Computed values

crystal, symmetry, system, theory, remark, result, observed
hexagonal ordered Si0.5Sn0.5, #194, -, LDA, -, density of states within about 0.2 eV of the Fermi level 0.510 states/eV per atom; mean Fermi velocity 10.68 10⁵ m/s; energy relative to the P3m1 structure 188.9 meV/atom, -
monoclinic NiAu5In4, #12, -, r²SCAN, -, volume 20.4 Å³ per atom, -
triclinic InAu2Sb, #2, -, GGA-PBEsol, -, density of states within about 0.4 eV of the Fermi level 0.407 states/eV per atom; energy relative to the Pm order 2.611 meV/atom, -
monoclinic Ca3MgZn2N2Sb2, #6, -, PET-OMat-S (machine-learned potential), -, lowest optical phonon at the zone centre (negative if imaginary) 40.61 cm⁻¹, -
tetragonal HoSb2O4I, #123, -, PBEsol+SOC, -, net magnetic moment 0.48 μB per atom, -
trigonal Hg3Zn3SeTe5, #156, -, Stillinger-Weber (force field), without LO-TO splitting, highest zone-center phonon frequency 291 cm⁻¹, -
rhombohedral VSb2S6, #146, -, r2SCAN+D3(BJ), -, density 3.988 g/cm³; mean distance to the nearest neighbour 2.403 Å; lattice constant a 6.197 Å; lattice constant c 18.29 Å; mean distance from the Sb site to its 4 nearest neighbours 2.581 Å, -
trigonal Hf2Sn3S6Se4, #156, at p = 2 GPa, r2SCAN+rVV10, -, mean electron effective mass 0.50 electron masses, -
orthorhombic Hf4Zr2FeAs2, #38, [010] axis strained uniaxially by -2%, r²SCAN, -, "density of states within about 0.2 eV of the Fermi level 0.839 states/eV per atom; energy relative to the unstrained cell 4.339 meV/atom; uniaxial stress, positive in tension -3.269 GPa", -
Ga2TeS, P4/mmm, on the lattice of Al2TeS, SCAN, -, density of states within about 0.2 eV of the Fermi level 0.316 states/eV per atom; mean Fermi velocity 9.323 10⁵ m/s, -
V4AuAsO2, P-6m2, on the lattice of Ti4AuAsO2, LAK, -, density of states within about 0.2 eV of the Fermi level 1.114 states/eV per atom, -
cubic NaSrHfNbO6, #216, (001)-plane biaxial strain: +2%, GGA-PBEsol, -, "energy relative to the unstrained cell 12.85 meV/atom; mean in-plane stress, positive in tension 7.856 GPa", -
ScNi2, Fd-3m, +2% uniaxial strain along [001], LDA, -, density of states within about 0.2 eV of the Fermi level 0.725 states/eV per atom, -
tetragonal TaWN, #129, -, LDA, -, density of states within about 0.2 eV of the Fermi level 0.261 states/eV per atom, -
monoclinic Mn5B2, #15, [010] axis strained uniaxially by +3%, r²SCAN, -, "density of states within about 0.4 eV of the Fermi level 0.559 states/eV per atom; spin polarisation near the Fermi level -30.13 %; largest spin moment on one atom 3.316 μB; energy relative to the unstrained cell 8.642 meV/atom; uniaxial stress, positive in tension 6.360 GPa", -
Pb4HgSe5, R-3m, -, PET-MAD-S 1.6 (machine-learned potential), -, formation energy -0.57 eV per atom, -
cubic CaGeS2, #227, -, r²SCAN, -, formation energy -1.24 eV per atom, -
tetragonal Sc4ZrCd5, #123, -, r²SCAN, -, lattice constant a 3.508 Å; lattice constant c 17.68 Å; density 6.357 g/cm³; mean distance to the nearest neighbour 3.038 Å, -
SrLaFe2O5, P4/mmm, -, GGA-PBEsol, -, elastic constant C13 74.00 GPa; elastic constant C33 180.1 GPa; elastic constant C44 61.70 GPa; largest spin moment on one atom 2.825 μB; Poisson's ratio (Hill average) 0.266; longitudinal speed of sound in a polycrystal 5.944 km/s, -
PtPd2Al, P4/mmm, -, GGA-PBEsol, -, lowest optical phonon at the zone centre (negative if imaginary) 113.5 cm⁻¹, -
orthorhombic Nb2Ag, #69, -, GGA-PBEsol, -, density of states within about 0.2 eV of the Fermi level 0.665 states/eV per atom; mean Fermi velocity 4.651 10⁵ m/s, -
monoclinic WIr3Co2, #12, [001] axis strained uniaxially by -2.25%, BEEF-vdW, -, density of states within about 0.2 eV of the Fermi level 1.104 states/eV per atom; spin polarisation near the Fermi level -26.05 %; largest spin moment on one atom 1.212 μB, -
LiMn3C, Pm-3m, -, GGA-PBEsol, -, density of states within about 0.2 eV of the Fermi level 0.742 states/eV per atom; spin polarisation near the Fermi level 3.10 %; shear modulus (Hill average) 68.59 GPa; Young's modulus (Hill average) 180.2 GPa; elastic constant C11 316.0 GPa; elastic constant C12 84.26 GPa, -
tetragonal Fe4Pd3, #139, -, r²SCAN, -, calculated band gap 0.00 eV, -
orthorhombic Ba2CoAuN2, #47, -, HSE06, -, density of states within about 0.4 eV of the Fermi level 0.118 states/eV per atom; largest spin moment on one atom 1.790 μB, -
monoclinic AuAl, #11, -, r2SCAN+SOC, -, formation energy -0.44 eV per atom, AuAl (phase not stated): formation enthalpy = -18.5 kcal/mol (298 K)
BaMn2F6, P-31m, -, PET-OMat-S (machine-learned potential), -, elastic constant C44 26.53 GPa; Poisson's ratio (Hill average) 0.342; longitudinal speed of sound in a polycrystal 4.527 km/s; transverse speed of sound in a polycrystal 2.216 km/s; elastic Debye temperature 285.9 K, -
orthorhombic Zr3Ir2Cu, #65, [001] axis strained uniaxially by -3%, GGA-PBEsol, -, "density of states within about 0.2 eV of the Fermi level 0.702 states/eV per atom; uniaxial stress, positive in tension -2.405 GPa", -
triclinic Na8Mo2N4SO3, #1, at p = 7.5 GPa, r²SCAN, -, lattice constant a 5.922 Å; lattice constant b 5.934 Å; lattice constant c 8.270 Å; density 3.361 g/cm³; mean distance to the nearest neighbour 2.028 Å; shortest distance from O to its first shell of neighbours 1.843 Å, -
delta-gallium selenide, -, -, rVV10, -, volume 25.7 Å³ per atom, volume = 24.41 Å³/atom (diffraction)
In2S3, Cc, -3% uniaxial strain along [010], HSE06, -, calculated band gap 2.73 eV, "unstrained In2S3 (I41/amd): band gap = 2.12 eV (powder, optical characterisation)"
rhombohedral IrRu6, #166, -, GGA-PBEsol, -, volume 13.5 Å³ per atom, -